- CuNb (Pm-3m, #221): RPBE ΔH<sub>f</sub> 0.22 eV atom⁻¹
- Ni<sub>4</sub>TiSiO<sub>8</sub> (F-43m, #216), under uniaxial strain of +1.6% in the [001] direction: PBEsol density ρ 5.360 g cm⁻³, average nearest-neighbor distance 1.824 Å, shortest O nearest-neighbour distance 1.675 Å, maximum distance from O to its first-shell neighbors 2.017 Å, mean strain normal to the load axis -0.526 %
- NbN (Fm-3m, #225), cell parameters taken from ZrN: PBE average nearest-neighbor distance 2.298 Å, mean bond length between the Nb site and its 6 nearest neighbours 2.298 Å
- ordered HgTe<sub>0.5</sub>S<sub>0.5</sub> (R-3m, #166), cell parameters taken from Pb<sub>2</sub>TeS: PBEsol average nearest-neighbor distance 3.038 Å, mean bond length between the Hg site and its 6 nearest neighbours 3.087 Å
- MnZnPCl, sheet: PBEsol (remark: not the ground state; doubtful) electron work function 4.63 eV
- Pb2SbVO6 (Amm2): HSEsol max. atomic spin moment m<sub>s</sub> 1.645 μ_B
- Ir<sub>2</sub>NiAg<sub>2</sub>Cu<sub>7</sub> (Pmm2, #25): MACE-MPA-0 (machine-learned potential) isotropic shear modulus μ (Hill approximation) 43.75 GPa, aggregate Young's modulus Y (VRH) 118.8 GPa, VRH Poisson's ratio 0.358, longitudinal acoustic velocity (polycrystalline average) 4.158 km s⁻¹, transverse wave speed c<sub>T</sub> in a polycrystalline solid 1.957 km s⁻¹, Debye temperature from elastic wave velocities 276.3 K
- ZnHgSeTe (Pmm2, #25): revTPSS computed bandgap energy 0.00 eV
- Mg<sub>2</sub>ZnO<sub>3</sub> (P-3m1, #164), (0001) biaxial strain, ε<sub>∥</sub> = +3%, ε<sub>⊥</sub> = 0: HSE03 computed E<sub>g</sub> (direct) 4.346 eV
- WC-type TaC (P-6m2, #187), under 3 GPa pressure: PBEsol mean atomic volume 11.2 Å^3/atom [experiment: TaC (Fm-3m) at ambient pressure: volume = 11.04 Å³/atom (diffraction)]
- ReMo<sub>3</sub>S<sub>8</sub> (P-6m2, #187): PW91 electronic density of states near the Fermi level (within about 0.4 eV) 0.259 states/eV per atom
- PbPtCo<sub>2</sub>O<sub>4</sub> (P2/m, #10): PET-MAD-S 1.6 (machine-learned potential) compression modulus 196 GPa
- GeTiO<sub>3</sub> (R-3, #148), (0001) biaxial strain, ε<sub>∥</sub> = -3%, ε<sub>⊥</sub> = 0: rev-vdW-DF2 (remark: doubtful) computed E<sub>g</sub> (direct) 1.513 eV
- IrPtS<sub>2</sub>Te<sub>2</sub> (Cm, #8), under biaxial strain of +1.5% in the (001) plane: LDA mean atomic volume 20.1 Å^3/atom
- NbW<sub>3</sub> (Pm-3m, #221): PET-OMat-S (machine-learned potential) mean atomic volume 17.1 Å^3/atom
- CdSiBi<sub>2</sub> (P3m1, #156): PET-MAD-S 1.6 (machine-learned potential) C<sub>44</sub> 10.61 GPa, VRH Poisson's ratio 0.403, longitudinal acoustic velocity (polycrystalline average) 2.676 km s⁻¹, transverse wave speed c<sub>T</sub> in a polycrystalline solid 1.079 km s⁻¹, Debye temperature from elastic wave velocities 111.6 K
- cuprite Cu<sub>2</sub>O, under 6 GPa pressure: rigid-ion Morse (force field) mean atomic volume 12.4 Å^3/atom [experiment: Cu2O (Pn-3m) at ambient pressure: volume = 12.96 Å³/atom (diffraction)]
- cubic perovskite YAlO3 (Pm-3m): WC hole effective mass (harmonic mean over directions) 0.730 m_0
- Sn<sub>2</sub>ZrTiO<sub>6</sub> (Amm2, #38), under biaxial strain of -0.75% in the (001) plane: SevenNet-0 (machine-learned potential) energy difference ΔE with respect to the unstrained lattice 0.990 meV per atom, mean in-plane normal stress in the tension-positive convention -1.475 GPa
- SnGeSi<sub>2</sub>O<sub>8</sub> (Pm, #6), under biaxial strain of -0.75% in the (001) plane: PBEsol mean atomic volume 9.2 Å^3/atom
- Ga2AlN3 (P3m1), P3m1 order with 17% unlike pairs: HSEsol (remark: doubtful: it includes the strain energy of another functional's geometry) energy relative to the P3m1 ordering with 33% unlike pairs -0.770 meV per atom
- K<sub>2</sub>TaNbO<sub>6</sub> (R3m, #160), under biaxial strain of +1.5% in the (0001) plane: PBE (remark: doubtful) hole effective mass (harmonic mean over directions) 1.643 m_0
- hcp Au: LDA (remark: doubtful) electronic density of states near the Fermi level (within about 0.2 eV) 0.306 states/eV per atom
- ordered Zr<sub>0.5</sub>Ti<sub>0.5</sub>I<sub>4</sub> (C2, #5): MACE-MPA-0+D3(BJ) (machine-learned potential) ΔH<sub>f</sub> -1.19 eV atom⁻¹
- WMoSe4 (P-6m2): optB88-vdW (remark: doubtful: it includes the strain energy of another functional's geometry) ΔH<sub>f</sub> -0.56 eV atom⁻¹
- VCoSi (F-43m, #216): PBE ΔH<sub>f</sub> -0.55 eV atom⁻¹
- Cu (Fm-3m, #225): SCAN mean atomic volume 11.3 Å^3/atom [experiment: volume = 11.58 Å³/atom (diffraction)]
- MgCd<sub>5</sub>Te<sub>6</sub> (P3m1, #156): PBEsol computed bandgap energy 0.86 eV
- rock-salt AgF (Fm-3m), +2.4% uniaxial strain along [001]: TPSS (remark: doubtful) electronic density of states near the Fermi level (within about 0.2 eV) 0.178 states/eV per atom
- CuAgAl (Pmmm, #47): PBEsol ΔH<sub>f</sub> 0.26 eV atom⁻¹
- VWSe<sub>4</sub>, two-dimensional structure: r²SCAN computed bandgap energy 0.00 eV
- TiSiN<sub>2</sub>O (Cc, #9), under uniaxial strain of +1% in the [001] direction, other dimensions fixed: SevenNet-0 (machine-learned potential) energy difference ΔE with respect to the unstrained lattice 0.729 meV per atom, σ (uniaxial, tension positive) 1.613 GPa